First-principles data

We ran r2SCAN+U on MnTcO3 in R3 and found that its formation energy is -1.77 eV/atom. We ran HSE06 on Li2VBr4 in Cmmm and found that its narrowing of the HSE06 gap on aligning the spins is 0.31 eV and its HSE06 gap with parallel spins is 3.90 eV. We ran r²SCAN on La3SnN in Pm-3m and found that its density is 6.83 g/cm³, its energy above competing phases is -39 meV/atom, its cohesive energy is 5.11 eV/atom and its states at Fermi level is 0.63 per eV per atom. We ran r²SCAN on CoVS2 in P3m1 and found that its volume is 16.9 Å³/atom. When Magnéli phase V6O11 is calculated with r2SCANh, the computed band gap is 0.32 eV. When TiSi2O6 in P4_32_12 is calculated with r2SCANh, the volume is 14.7 Å³/atom. When Sm3Bi2 in I4/mmm is calculated with the Hubbard-I limit (on PBEsol, with multiplets scaled to measurement), the height of the empty 4f level above the Fermi level is 0.60 eV and the valence of the lanthanide in the Hubbard-I limit is 3. When MnFe2O6 in P312 is calculated with r2SCAN+U, the formation energy is -1.44 eV/atom. When UB2 in P6/mmm is calculated with r²SCAN, the bulk modulus is 205 GPa. In experiments on UB2 (P6/mmm), the bulk modulus is 216 GPa. We ran G0W0 with the Bethe-Salpeter equation (from r2SCAN) on Ba2ZnB6O12 in P-1 and found that its energy of the lowest direct exciton by G0W0 and the Bethe-Salpeter equation is 6.92 eV and its computed binding energy of the exciton that the optical gap counts is 0.68 eV. When Lu12Ni2Pb3 in I4/mmm is calculated with r²SCAN, the volume is 25.8 Å³/atom. When CsLaW2O8 in P4/nnc is calculated with HSE06, the computed band gap is 6.13 eV.